{"formula": "ordered CdSe₀.₇₅Te₀.₂₅", "sg": "Cm, no. 8", "case": "Se-site S (site 2 of 3), 1 in every 12 substituted", "xc": "TPSS", "calculated width of the largest electronic gap close to E_F [eV]": 0.618, "calculated HOMO-LUMO gap [eV]": 0.618}
{"formula": "LiCr3O8", "sg": "Pnnm", "xc": "GGA-PBEsol", "remark": "not the ground state", "calculated width of the largest electronic gap close to E_F [eV]": 0.410, "calculated HOMO-LUMO gap [eV]": 0.410}
{"formula": "In₂AlN₃", "sg": "P3m1, no. 156", "xc": "HSEsol", "calculated width of the largest electronic gap close to E_F [eV]": 1.363, "calculated HOMO-LUMO gap [eV]": 1.363}
{"formula": "InGaSSe", "sg": "P6̄m2, no. 187", "case": "neutral S vacancy defect, 32 atoms per supercell", "xc": "r²SCAN+D3(BJ)", "calculated width of the largest electronic gap close to E_F [eV]": 0.569, "calculated HOMO-LUMO gap [eV]": 0.569}
{"formula": "Al₃As₂Sb", "sg": "P3m1, no. 156", "case": "Sb-site Si, 1 in every 4 substituted", "xc": "mBJ", "calculated width of the largest electronic gap close to E_F [eV]": 1.100, "calculated HOMO-LUMO gap [eV]": 0.000}
{"formula": "MgCdZn₂O₄", "sg": "P3m1, no. 156", "xc": "HSE06@PBE", "calculated width of the largest electronic gap close to E_F [eV]": 1.940, "calculated HOMO-LUMO gap [eV]": 1.940}
{"formula": "Hf₃S₅Se", "sg": "P3m1, no. 156", "xc": "GGA-PBEsol", "calculated width of the largest electronic gap close to E_F [eV]": 0.512, "calculated HOMO-LUMO gap [eV]": 0.512, "expt.": "Hf3S5Se (alloy, P-3m1): band gap 1.73 eV (300 K, optical absorption edge)"}
{"formula": "CdZn2O3", "sg": "Cmc21", "case": "neutral Cd vacancy, 24-atom cell", "xc": "r²SCAN", "calculated width of the largest electronic gap close to E_F [eV]": 0.758, "calculated HOMO-LUMO gap [eV]": 0.000}
{"formula": "Al₃PAs₂", "sg": "P3m1, no. 156", "case": "neutral antisite As on the P sublattice, 24 atoms per supercell", "xc": "WC", "calculated width of the largest electronic gap close to E_F [eV]": 1.179, "calculated HOMO-LUMO gap [eV]": 1.179}
{"formula": "Ga3Al5N8", "sg": "Cm", "case": "Ge substituting for Ga (site 1 of 3), 1 in 6", "xc": "GGA-PBEsol", "calculated width of the largest electronic gap close to E_F [eV]": 3.039, "calculated HOMO-LUMO gap [eV]": 0.000}
{"formula": "Be₂GeSiAs₄", "sg": "I4̄, no. 82", "case": "neutral Si vacancy defect, 40 atoms per supercell", "xc": "GGA-PBE", "calculated width of the largest electronic gap close to E_F [eV]": 0.281, "calculated HOMO-LUMO gap [eV]": 0.000}
{"formula": "delafossite LaCuO₂", "sg": "R3̄m, no. 166", "case": "neutral Cu vacancy defect, -1.5% biaxial epitaxial strain on (0001) (ordered-phase indexing), 28-atom simulation cell", "xc": "HSE", "calculated width of the largest electronic gap close to E_F [eV]": 3.730, "calculated HOMO-LUMO gap [eV]": 0.000, "net spin magnetic moment per cell [μB]": 1, "maximum site-projected spin moment [μB]": 0.169}
{"formula": "TlAlF₄", "sg": "I4/mcm, no. 140", "xc": "r²SCAN", "calculated width of the largest electronic gap close to E_F [eV]": 4.628, "calculated HOMO-LUMO gap [eV]": 4.628}
{"formula": "MgAl₂H₈", "case": "Al-site Pb in a sheet, 1 in every 8 substituted", "xc": "HSE", "calculated width of the largest electronic gap close to E_F [eV]": 3.437, "calculated HOMO-LUMO gap [eV]": 0.804, "maximum site-projected spin moment [μB]": 0.148}
{"formula": "ordered Si₁.₅Ge₁.₅N₄", "sg": "Pm, no. 6", "case": "Ge-site In (site 2 of 3), 1 in every 6 substituted", "xc": "GGA-PBEsol", "remark": "doubtful: the moment doesn't fit the electron count, so bands are partly filled on this k-mesh", "calculated width of the largest electronic gap close to E_F [eV]": 2.905, "calculated HOMO-LUMO gap [eV]": 0.000}
{"formula": "MgAg6Cl8", "sg": "Fm-3m", "case": "neutral Cl interstitial, 30-atom cell", "xc": "GGA-PBEsol", "calculated width of the largest electronic gap close to E_F [eV]": 1.369, "calculated HOMO-LUMO gap [eV]": 0.000}
{"formula": "α-Al₂O₃", "sg": "R3̄c, no. 167", "case": "neutral Al vacancy defect, 40 atoms per supercell", "xc": "GGA-PBE", "calculated width of the largest electronic gap close to E_F [eV]": 5.497, "calculated HOMO-LUMO gap [eV]": 0.000, "expt.": "undoped Al2O3 (α, R-3c): band gap 8.8 eV (direct)"}
{"formula": "WMoSTe₃", "sg": "P3m1, no. 156", "xc": "HSE", "calculated width of the largest electronic gap close to E_F [eV]": 0.619, "calculated HOMO-LUMO gap [eV]": 0.619}
{"formula": "La₂TaNbO₈", "sg": "P2, no. 3", "case": "La-site Lu (site 1 of 2), 1 in every 4 substituted", "xc": "HSE06@PBE", "calculated width of the largest electronic gap close to E_F [eV]": 5.544, "calculated HOMO-LUMO gap [eV]": 5.544}
{"formula": "SiC", "sg": "P3m1, no. 156", "xc": "HSEsol", "calculated width of the largest electronic gap close to E_F [eV]": 2.606, "calculated HOMO-LUMO gap [eV]": 2.606, "expt.": "SiC (phase not stated): band gap 2.86 eV (single crystal, 300 K, optical absorption)"}
{"formula": "Mg₂GaAl₃O₈", "sg": "R3̄m, no. 166", "xc": "GGA-PBE", "calculated width of the largest electronic gap close to E_F [eV]": 4.592, "calculated HOMO-LUMO gap [eV]": 4.592}
{"formula": "wurtzite BP", "sg": "P63mc", "xc": "HSEsol", "calculated width of the largest electronic gap close to E_F [eV]": 1.648, "calculated HOMO-LUMO gap [eV]": 1.648, "expt.": "BP (F-43m): band gap 2.0 eV (298 K)"}
{"formula": "ScAlO₃", "sg": "R3c, no. 161", "xc": "GGA-PBE", "calculated width of the largest electronic gap close to E_F [eV]": 4.674, "calculated HOMO-LUMO gap [eV]": 4.674}
{"formula": "ordered Hg₀.₅Zn₀.₅S", "sg": "P6₃mc, no. 186", "xc": "GGA-PBEsol", "calculated width of the largest electronic gap close to E_F [eV]": 0.389, "calculated HOMO-LUMO gap [eV]": 0.389}